Computed values

iron difluoride [P4$_2$/mnm] by DFT (PBEsol) → volume per atom 11.8 Å³ per atom [experiment: volume = 12.17 Å³/atom (diffraction)]
ScFeCl$_6$, two-dimensional crystal, under an in-plane biaxial strain of -1% by rSCAN → ionization potential (IP) 7.97 eV